an optimally tuned hybrid with spin-orbit coupling run on tetragonal ordered CdTe0.5Se0.5 in P-4m2 finished: calculated bandgap = 1.6 eV
HSE06 run on orthorhombic BeCl4Li2 in Pnma finished: calculated bandgap = 7.8 eV
r2SCAN+rVV10 run on Y2SeS2 in Pnma, (100) surface finished: E_surf = 0.8 J m-2
HSE06 run on half-Heusler PtSnTi finished: calculated bandgap = 1.3 eV
r2SCAN+rVV10 run on monoclinic BaO4SiSr in P2_1/m finished: average volume per atom = 15 Å3/atom
G0W0 with spin-orbit coupling run on tetragonal Ba3HfNb4O15 in P4bm finished: calculated bandgap = 4.0 eV
r2SCAN+rVV10 run on Dy2CuGe4O12 in P-1 finished: average volume per atom = 13 Å3/atom; vs experiment: volume = 13.24 Å³/atom (diffraction)
r²SCAN run on Fe13Ga3 in Pm-3m finished: net spin moment = 2.1 μ_B/atom
r²SCAN run on tetragonal Al3Fe2 in I4/mmm finished: largest atomic magnetic moment = 1.23 μ_B, spontaneous magnetization = 0.00 T, magnitude of the spin polarisation P at the Fermi energy = 0.00 %, magnetic energy difference ΔE = E_other − EFM (lowest-energy other order) = -38 meV per magnetic atom
r²SCAN run on gamma′-AlCu3, (021) surface finished: WF = 4.7 eV
r²SCAN run on Cr3Pt in Pm-3n finished: bulk modulus B = 122 GPa
r²SCAN run on tetragonal GeHf3O8 in I-42m, (110) surface finished: E_surf = 1.6 J m-2